Crystal, Symmetry, experiment, Functional, Remark, Result
TiOCl (titanium(III) oxychloride), Pmmn, "band gap = 2.0 eV (orthorhombic FeOCl type, optical spectroscopy)", vdW-DF3-opt2, -, calculated VBM–CBM gap 0.00 eV
Sn₅Ba, P6/mmm, -, BLYP, -, formation energy -0.16 eV atom⁻¹
cubic europium titanate, -, -, optB88-vdW, -, formation energy -3.46 eV atom⁻¹
B2 LuIr, Pm-3m, -, r2SCAN+rVV10, -, cohesive energy 7.10 eV atom⁻¹
alpha-As2Te3, C2/m, -, optB88-vdW, -, aggregate shear modulus 17.5 GPa; tensile modulus (isotropic) 42.8 GPa; isotropic transverse contraction ratio 0.221; single-crystal elastic constant C11 38.4 GPa; single-crystal elastic constant C12 8.3 GPa; single-crystal elastic constant C13 9.0 GPa
Mn₃B₄, Immm, -, DFT (r2SCAN), -, net spin moment 1.01 μB per atom
Tl, P63/mmc, bulk modulus = 35.9 GPa (hcp), PBE+D3, -, compression modulus 33 GPa
V₃BiPb₃O₁₂, Cc, -, hybrid DFT (HSE06), -, calculated VBM–CBM gap 3.85 eV
2H-molybdenum diselenide, -, "static permittivity = 17.8 (2H, in the basal plane, infrared reflectivity)", HSE06+D3, -, static εr 13.7
VAgCs₂S₄, Fddd, -, r2SCANh, -, calculated VBM–CBM gap 2.31 eV
double perovskite lanthanum magnesium titanate, -, -, DFT-LDA, "of the electrons alone, at long wavelengths", RI 2.30; optical anisotropy Δn 0.0327
MnB₄ (manganese tetraboride), P2₁/c, -, hybrid DFT (HSE06), in its own antiferromagnetic order, net spin moment 0.00 μB per atom
NbFeSb (niobium iron antimonide), F-43m, -, revPBE, -, volume 17.9 Å^3/atom
defect chalcopyrite mercury thiogallate, -, "a = 5.511, c = 10.239 Å (CdGa2S4 type)", DFT-LDA, -, cell parameter a 5.429 Å; lattice parameter c 10.145 Å
cubic perovskite TlMnCl3, Pm-3m, -, r2SCAN0, -, compression modulus 39 GPa
La₅Ge₃, P6₃/mcm, "a = 8.941, c = 6.878 Å", BLYP, -, cell parameter a 9.129 Å; lattice parameter c 7.182 Å